CeB2C (R-3m): calculated and measured properties

Volume
- expt.: 11.85 Å³/atom (diffraction)
- calculated, r²SCAN: 11.91 Å³/atom
- calculated, GGA-PBE: 11.86 Å³/atom
- calculated, r²SCAN+rVV10: 11.82 Å³/atom